formula, symmetry, method, formation energy [eV/atom], measured
silver dichloride, P-1, r²SCAN+rVV10, -0.6, -
CaGa2, P6_3/mmc, r²SCAN+rVV10, -0.6, "formation enthalpy = -116 kJ/mol (give or take 0.05, at 298 K, by liquid-gallium solution calorimetry)"
CdAlSbTe, R3m, r²SCAN+rVV10, -0.4, -
iron oxychloride, Pmmn, r²SCAN+U+rVV10, -1.4, formation enthalpy = -99.1 kcal/mol (298 K)
Ag3Nb7O19, P6_3/m, r²SCAN+rVV10, -2.5, -
Cd5SeS4, R3m, r²SCAN+rVV10, -0.8, -
polar orthorhombic hafnium oxide, Pca2_1, r²SCAN+rVV10, -3.8, "HfO2 (monoclinic, P21/c): formation enthalpy = -1145 kJ/mol"
Al2Ge4O10(O2), P-1, r²SCAN+rVV10, -2.1, -
GaP3O9, Cc, r²SCAN, -2.3, -
Si2Te, Cmcm, HSE06, 0.0, -
Bi3W2SbO12, P1, r²SCAN, -1.8, -
Mg3Ga2Si2, Immm, r²SCAN, 0.0, -
YCo3Ga2, P6/mmm, r²SCAN, -0.3, -
Cu2ZnSnTe3Se, Cm, r²SCAN, -0.3, -
RbPb2Sn2, I4/mmm, r²SCAN+rVV10, -0.1, -
HfZnGa, P-6m2, r²SCAN, -0.4, -
BiTeSe4, P2/m, rev-vdW-DF2, -0.1, -
Ca4HfN4, P-1, HSE06, -1.2, -
B2 MnHg, -, revTPSS, 0.2, formation enthalpy = -1 kcal/mol
Cs2BaBr4, I-42d, r²SCAN+rVV10, -2.2, -
Sr6LaMn(BO3)6, P-1, r²SCAN+U, -3.1, -
spinel zinc manganite, -, HSE06, -1.9, "formation enthalpy = -1337 kJ/mol (hetaerolite, 298.15 K)"
LaHgPb, P6_3/mmc, r²SCAN, -0.7, -
Zn3SeS2, Cc, HSE06, -0.9, -